- WMo₄ (space group C2/m), (100) surface, 12.9 Å thick: BLYP work function φ 3.5 eV
- MgZnO₂ (space group R3m), (112̄0) surface, 8.2 Å thick: DFT-PBE calculated smallest valence-to-conduction band gap at the same k-point 1.818 eV; vs measured: MgZnO2 (alloy, P63mc): band gap 4.5 eV (film)
- HgZn4Te5 (space group I-4), Cd substituting for Hg, 1 in 4: PET-MAD-S 1.6 (machine-learned potential) substitution energy -0.7 eV
- BaPbTi₂O₆ (space group R3m): DFT-PBE average volume per atom 13 Å³/atom
- Ru (ruthenium metal), (101̄0)-oriented slab, about 9 Å thick, with palladium in place of the outermost ruthenium: DFT (LDA) N(E) within ~0.2 eV of EF 1.219 states/eV per atom
- GaAl2N3 (space group Cm), neutral N vacancy (site 6 of 6), 24-atom cell, from the pure elements: r2SCAN+D3(BJ) (remark: doubtful: it includes the strain energy of another functional's geometry) E_form 6.1 eV
- Cd6Te5Se (space group P31m), (10-10) surface, 6.9 Å film: SCAN (remark: doubtful: it includes the strain energy of another functional's geometry) specific surface energy 0.3 J m-2
- Cd₂MgZnS₃Te (space group Pm): DFT-PBE effective mass of electrons 0.15 m₀
- defect stannite zinc indium selenide (space group I4̄2m): PBE+D3 calculated electronic band gap 0.9 eV; vs measured: ZnIn2Se4 (I-42m): band gap 1.82 eV (film, 293 K, optical absorption)
- Ge₃Si₅ (space group Cm), B-for-Si substitution (B(Si)) (site 3 of 5), 1 of 20 replaced: DFT-PBEsol calculated E_gap (HOMO-LUMO) 0.000 eV
- LaCu₂Si₂ (space group I4/mmm), (100) surface, 4.1 Å thick: DFT-PBEsol specific surface energy 1.6 J m-2
- ScH2Cl (space group P6/mmm), (11-20) surface, 7.1 Å film: DFT (LDA) specific surface energy 0.7 J m-2
- YSc2InN4 (space group I-4m2), Hf substituting for Sc (site 1 of 2), 1 in 8: PET-MAD-S 1.6 (machine-learned potential) substitution energy -0.2 eV
- HfZrTi₂O₈ (space group Pm): DFT-PBEsol Γ-point frequency of the computational cell's topmost phonon branch 722.6 cm-1
- ZrTiSiGe (space group P2₁/m), (001) surface, 13.6 Å thick: DFT-PBE calculated electronic band gap 0.0 eV
- Ru₃TiAl₂ (space group P3̄m1): DFT-PBE (remark: doubtful: it includes the strain energy of another functional's geometry) enthalpy of formation -0.7 eV atom⁻¹
- SnGeSi₄ (space group Imm2), (100) surface, 8.1 Å film with H-terminated surfaces: MS2 IP 4.8 eV
- NaLi3PbO4 (space group P-1): DFT-PBEsol Debye temperature derived from elastic moduli 399.6 K
- Sn₂GeSi (space group R3m), (112̄0) surface, 8.6 Å film with H-terminated surfaces: DFT-HSE06 calculated electronic band gap 1.7 eV
- Al₂S₃ (aluminium sulphide) (space group R3̄c), (101̄0) surface, 7.0 Å thick: PW91 (remark: doubtful: it includes the strain energy of another functional's geometry) specific surface energy 0.4 J m-2
- InGaSe₂ (space group P3m1), two-dimensional (2D) nanosheet, 3 layers thick: HSE06@PBE (remark: doubtful) IP 5.7 eV
- α-zinc phosphide (space group P4₂/nmc): DFT-PBEsol unit cell dimension a 7.986 Å, c 11.22 Å; vs measured: a = 8.097, c = 11.45 Å (tetragonal)
- SiO₂ (silicon dioxide) (space group Pna2₁), (010) surface, 14.2 Å thick: MACE-MPA-0 (machine-learned potential) specific surface energy 1.9 J m-2; vs measured: SiO2 (phase not stated): mean surface energy 0.307 J/m² (silica)
- Ni₃Sb₄ (space group C2/m), (001) surface, 15.7 Å thick: DFT-PBEsol specific surface energy 0.6 J m-2